DFT results

| formula | symmetry | system | functional | remark | result | experimental value |
|---|---|---|---|---|---|---|
| TiIrCo4 | F-43m | Nb substituting for Ti, 25% Nb | WC | - | density of states within about 0.4 eV of the Fermi level 1.309 states/eV per atom; spin polarisation near the Fermi level -48.75 %; net spin moment of the cell 22.62 μB; largest spin moment on one atom 1.447 μB | - |
| Sc3Co2Si3 | Cmcm | - | r²SCAN+SOC | - | density of states within about 0.4 eV of the Fermi level 0.611 states/eV per atom | - |
| M'-YTaO4 | - | Sn-on-Ta substitution, 1-in-4 replacement | DD-RSH-CAM | - | calculated widest gap near the Fermi level 4.856 eV; calculated gap between filled and empty levels 0.921 eV; net spin moment of the cell 1 μB; largest spin moment on one atom 0.435 μB | YTaO4 (P2/c): optical gap = 5.1 eV (at an unstated temperature, from absorption and luminescence, on a powder) |
| La2Sc2Ge2N | I4/mmm | (100)-oriented surface, t_film = 6.5 Å | r²SCAN | - | work function 3.14 eV | - |
| Cs5Nb2S4Cl9 | Immm | Br-on-Cl substitution (site 2 of 3), 1-in-18 replacement | GW (G0W0 from r²SCAN) | - | calculated widest gap near the Fermi level 3.706 eV; calculated gap between filled and empty levels 3.706 eV | - |
| K2RuBr6 | C2/m | (110)-oriented surface, t_film = 11.7 Å | PBEsol | - | work function 5.58 eV | - |
| BaIr2B2 | I4/mmm | (101)-oriented surface, t_film = 11.1 Å | rSCAN | - | work function 4.30 eV | - |
| Y2TeS | P63/mmc | - | vdW-DF2 | doubtful: it includes the strain energy of another functional's geometry | energy of formation -1.69 eV per atom | - |